Simulation summary

SrTa₂N₄ (Cmcm) by r²SCAN → calculated VBM–CBM gap 0.6 eV
KNa₅H₅F (C2/m) by r2SCAN+rVV10 → calculated VBM–CBM gap 4.0 eV
InS₃ (C2) by HSE06 → calculated VBM–CBM gap 1.9 eV
BiHgO₂Br (P2₁/m) by r2SCAN+D4 → calculated VBM–CBM gap 2.0 eV
TiVH₄ (P4/mmm) by r²SCAN → calculated VBM–CBM gap 0.0 eV
NbPdSi (Pnma) by r²SCAN → calculated VBM–CBM gap 0.0 eV
Li2AlO2F (P63/mmc) by HSE06 → calculated VBM–CBM gap 8.8 eV
HfGeO₄ (hafnium germanate) (I4₁/amd) by HSE06 → calculated VBM–CBM gap 6.3 eV
MoO₃ (molybdenum trioxide) (R3c) by r2SCAN+rVV10 → calculated VBM–CBM gap 2.9 eV; vs observed: MoO3 (Pnma): band gap = 2.9 eV (direct)
NaInTe₂ (I4/mcm) by r²SCAN → calculated VBM–CBM gap 1.0 eV
Ba₅Te₄I₆ (P4/n) by HSE06 → calculated VBM–CBM gap 1.0 eV
Tl2SnAs2S6 (P-3) by HSE06 → calculated VBM–CBM gap 1.6 eV; vs observed: band gap = 1.68 eV (powder, diffuse reflectance)